famatinite (Cu3SbS4) / r2SCAN+rVV10 / E_f -0.3 eV per atom; vs experiment: formation enthalpy -248 kJ/mol (powder, 298 K, EMF)
CaPd2As2 in I4/mmm, #139 / r2SCAN / E_f -0.8 eV per atom
SrBi2O6 in P-31m, #162 / HSE06+D3 / E_f -1.4 eV per atom
AgCd2AlS4 in I-42m, #121 / r2SCANh / E_f -0.9 eV per atom
Ca3Mg2In in P-3m1, #164 / r2SCAN / E_f -0.3 eV per atom
PbSbTe3 in R3m, #160 / r2SCAN+rVV10 / E_f -0.2 eV per atom
Ca2Si3O8 in C2/m, #12 / r2SCAN+rVV10 / E_f -3.1 eV per atom
Cu2GeSeS2 in Imm2 / r2SCAN / E_f -0.4 eV per atom
MgGa2SiN4 in I-42m, #121 / r2SCAN+rVV10 / E_f -1.0 eV per atom
stannite-type Cu2FeSnSe4 / r2SCAN / E_f -0.4 eV per atom; vs experiment: formation enthalpy -254 kJ/mol, or -0.329 eV/atom (298.15 K, calorimetry of direct synthesis from the elements)
Cu2CdSiSe2S2 in C2, #5 / r2SCAN / E_f -0.6 eV per atom
Sn5Se6 in R-3m, #166 / optB86b-vdW / E_f -0.4 eV per atom
V2P3O10 in P2_1/m, #11 / r2SCAN+U / E_f -2.5 eV per atom
La2Sn2O7 in Fd-3m, #227 / HSEsol / E_f -2.7 eV per atom; vs experiment: formation enthalpy -3091 kJ/mol (drop solution calorimetry with the oxides' enthalpies)
Sr3Ga3N5 in P-1 / r2SCAN / E_f -0.8 eV per atom
Ta3Nb2Ru in Imma / r2SCAN / E_f -0.2 eV per atom